First-principles data

SiO2 (C2/c) by DFT (PBE) => cell volume per atom 15.6 Å³ per atom [measured: volume 17.22 Å³/atom (diffraction)]
rutile (TiO2), (100) biaxial strain, ε = -1.5% by DFT (PBEsol) => cell volume per atom 10.3 Å³ per atom [measured: unstrained TiO2 (P42/mnm): volume 10.41 Å³/atom (diffraction)]
Sr2ZrTiO6 (P4/mmm) by CHGNet 0.3.0+D3(BJ) (machine-learned potential) => cell volume per atom 13.3 Å³ per atom
Cu2CdSnO4 (P-3m1), -0.5% biaxial strain in the (10-10) plane by MACE-MPA-0 (machine-learned potential) => cell volume per atom 14.9 Å³ per atom